Computed values

[HSEsol] (001) SnOS surface (P2₁3), film 8.6 angstroms in thickness: calculated bandgap energy = 1.6 eV
[LDA] GaS (P-6m2), 2D sheet, 1L: electron affinity χ = 3.8 eV
[PBEsol] In2GeSiO7 (Cm), neutral Li interstitial, 33-atom cell, from the pure elements: defect formation energy = -0.7 eV
[PBEsol] MgRuSn₄ (I4/mcm), neutral point defect V_Ru, 24 atoms/cell: density of states within about 0.4 eV of the Fermi energy = 0.373 states/eV per atom
[SevenNet-0 (machine-learned potential)] D022 NbPd₃ (I4/mmm): formation enthalpy = -0.4 eV atom⁻¹
[HSE06] 2H-MoSe₂ (P6₃/mmc): calculated largest spacing between adjacent energy levels near the Fermi level = 1.364 eV, calculated highest occupied to lowest unoccupied eigenvalue gap = 1.364 eV; vs expt.: band gap = 1.1 eV (n-type)
[PBE] ordered AlP₀.₅As₀.₅ (R3m), neutral point defect V_Al (next to 1 As and 3 P), in-plane biaxial strain of +1.2%, (0001) orientation (pseudocubic {111}), 52-atom simulation cell (remark: doubtful): calculated highest occupied to lowest unoccupied eigenvalue gap = 0.000 eV
[r2SCAN] (100) ordered Si₀.₅Ge₀.₅ surface (Pnma), 9.8 Å film with H-terminated surfaces: calculated bandgap energy = 0.9 eV; vs expt.: Si0.5Ge0.5 (alloy, amorphous): optical gap = 1.45 eV (film, hydrogenated a-Si,Ge:H, about 50 at.% Ge, glow discharge, Tauc plot)
[PBE0@PBE] wurtzite GaP (P63mc), (10-10) surface, 10.1 Å film: calculated direct gap E_g,dir = 2.921 eV; vs expt.: GaP (P63mc): band gap = 2.19 eV (nanostructure, film, 10 K, photoluminescence excitation)
[LDA] CdAgPO₄ (Cmcm): cell volume per atom = 12 Å³/atom
[r2SCAN] (001) rock-salt LiBr surface, film 16.5 angstroms in thickness: E_vac − E_VBM = 6.9 eV
[PBEsol] BaTa₃O₆ (Cm), neutral point defect Taᵢ, 30 atoms/cell: density of states within about 0.4 eV of the Fermi energy = 0.311 states/eV per atom
[LDA] Al (Fm-3m), neutral point defect Nᵢ, vs. pure elements, 27 atoms/cell: defect formation energy = -1.5 eV
[PBEsol] Ti6CN5 (P2/m), Cr substituting for Ti (site 2 of 4), 1 in 12 (remark: doubtful: it includes the strain energy of another functional's geometry): substitution energy E_sub = 2.9 eV
[PET-OMat-S (machine-learned potential)] Zr₄Co₂FeNiIn₂ (Amm2): formation enthalpy = -0.4 eV atom⁻¹
[LDA] (110) TiCo surface (Pm-3m), film 10.4 angstroms in thickness: WF = 3.9 eV